Comparing methods with experiment: formation energy

La2(SeO3)3 (Pnma): calculated: DFT-r2SCAN -2.044 eV/atom | lab: -2852.2 kJ/mol, or -2.1115 eV/atom (formation enthalpy, powder, 298.15 K, anhydrous crystalline, solution calorimetry)
ferruccite (NaBF4): calculated: DFT-HSE06 -3.102 eV/atom; DFT-r2SCAN -3.178 eV/atom; DFT-PBE -2.95 eV/atom; PET-MAD-S 1.6 (machine-learned potential) -3.201 eV/atom; MS2 -2.907 eV/atom | lab: -1843.5 kJ/mol, or -3.1844 eV/atom (formation enthalpy, 298 K); -1844.7 kJ/mol, or -3.1865 eV/atom (formation enthalpy, 298 K); -1774 kJ/mol, or -3.064 eV/atom (formation enthalpy, single crystal, 298 K)
Eu3O4Br (Cmcm): calculated: r²SCAN+rVV10 -3.024 eV/atom; DFT-r2SCAN -2.962 eV/atom; DFT-PBE -2.687 eV/atom | lab: -2500 kJ/mol, or -3.24 eV per atom (formation enthalpy, give or take 0.028, at 298 K, from vapour pressures by Knudsen effusion)
laurionite (Pb(OH)Cl): calculated: r²SCANh -1.286 eV/atom; DFT-r2SCAN -1.289 eV/atom; r²SCAN+rVV10 -1.331 eV/atom | lab: -110.1 kcal/mol, or -1.194 eV/atom (formation enthalpy, laurionite)
Na2SeO4 (Fddd): calculated: DFT-PBE -1.367 eV/atom; DFT (LDA) -1.603 eV/atom; DFT-PBEsol -1.407 eV/atom; DFT-HSE06 -1.394 eV/atom; SevenNet-l3i5 (machine-learned potential) -1.36 eV/atom | lab: -1101 kJ/mol, or -1.63 eV/atom (formation enthalpy, rhombic, 298 K); -254 kcal/mol, or -1.57 eV/atom (formation enthalpy, 298 K)
Rh2S3 (Pbcn): calculated: DFT-HSE06 -0.724 eV/atom; DFT (LDA) -0.651 eV/atom; DFT-PBE -0.493 eV/atom; PBE0 -0.75 eV/atom; DFT-PBEsol -0.598 eV/atom | lab: -260 kJ/mol, or -0.54 eV/atom (formation enthalpy, 298 K, thermochemical tables)
SrUO3 (Pnma): calculated: DFT-r2SCAN -3.417 eV/atom; r²SCAN+U -3.447 eV/atom | lab: -1672.6 kJ/mol, or -3.4671 eV/atom (formation enthalpy, 298.15 K)
Pb3O4 (P42/mbc): calculated: DFT (LDA) -1.235 eV/atom; revPBE -0.914 eV/atom; DFT-r2SCAN -1.166 eV/atom; PBE0 -0.991 eV/atom; DFT-PBEsol -1.056 eV/atom | lab: -171.7 kcal/mol, or -1.064 eV/atom (formation enthalpy, red lead, 298 K); -176 kcal/mol, or -1.09 eV/atom (formation enthalpy, 298 K)